Calculated properties

| compound | space group | case | lab value | theory | calculated minimum vertical band gap [eV] |
|---|---|---|---|---|---|
| rhombohedral Zn₄CdS₄Te | R3m, rhombohedral | same cell size and shape as MgZn₄S₄Te | - | DFT-r2SCAN | 0.607 |
| orthorhombic MgHg₂Te₃ | Imm2, orthorhombic | - | - | r2SCAN+SOC | 0.352 |
| monoclinic In₂Se₂S | Cm, monoclinic | - | - | RS-DDH | 1.749 |
| tetragonal BaNaSF | P4/nmm, tetragonal | uniaxial strain ∥ [001]: +1.2% | - | TM | 3.385 |
| trigonal AlBN₂ | P3m1, trigonal | +4.5% shear deformation between [11-20] and [1-100] | - | HSEsol | 6.280 |
| rhombohedral zinc germanium dinitride (ZnGeN₂) | R-3m, rhombohedral | - | ZnGeN2 (orthorhombic, Pna21): band gap 3.3 eV (direct) | DFT-HSE06 | 2.358 |
| trigonal Zn₂CaP₂ | P-3m1, trigonal | - | - | TASK | 1.970 |
| tetragonal Mg₄Rb₂KCsP₄ | I4mm, tetragonal | +1% (100) biaxial strain | - | DFT-HSE06 | 2.237 |
| monoclinic InSc₂Y₃N₆ | C2/m, monoclinic | uniaxial strain ∥ [010]: +3.6% | - | DFT-HSE06 | 1.694 |
| orthorhombic AgRb₂CsF₄ | Imm2, orthorhombic | - | - | PBE0 | 4.762 |
| monoclinic AlInB₂N₄ | Pm, monoclinic | uniaxial strain ∥ [001]: -0.75% | - | revPBE0 | 4.316 |
| tetragonal NbLa₂AsO₈ | I-4m2, tetragonal | (100) plane strained biaxially by +2%, remaining dimensions unchanged | - | DFT-HSE06 | 5.929 |
| rhombohedral barium fluorotitanate (BaTiF₆) | R-3m, rhombohedral | - | - | evGW@r2SCAN | 10.95 |
| trigonal silicon monophosphide (SiP) | P-3m1, trigonal | -2% (0001) biaxial strain | unstrained SiP (Cmc21): band gap 1.71 eV | HSE06+D3(BJ) | 2.857 |
| tetragonal Rb₂AsCl₅ | I4mm, tetragonal | - | - | r2SCAN+D4 | 3.677 |
| beta-cristobalite-type GeO2 | I-42d | - | GeO2 (rutile, P42/mnm): band gap 4.68 eV | DD-RSH-CAM | 8.829 |
| trigonal Al₂GaSb₃ | P3m1, trigonal | P = 4 GPa | - | evGW0@r2SCAN | 1.706 |
| rhombohedral Ge₃Sn₂Se₄Te | R3m, rhombohedral | - | - | DFT-r2SCAN | 0.519 |
| Ba2GaO3Br | P4/nmm | on the lattice of Ba2InO3Br | - | GW (G0W0@PBE) | 2.781 |
| monoclinic Ti₄HfS₁₀ | C2/m, monoclinic | -0.8% (001) biaxial strain | - | DFT-HSE06 | 0.887 |
| α′-gallium sesquisulfide | Cc, monoclinic | P = 4 GPa | Ga2S3 (Cc) at ambient pressure: band gap 3.2 eV | DFT-HSE06 | 3.141 |
| cubic RuYNaH₆ | F-43m, cubic | -1.6% (111) biaxial strain | - | DFT-HSE06 | 4.024 |
| monoclinic Cd₂Cu₄SiGeS₈ | Pm, monoclinic | - | - | DFT-HSE06 | 1.995 |
| Ca4AsSbO | I4mm | +1.6% biaxial strain in the (100) plane, other dimensions held | - | HSE12s | 2.009 |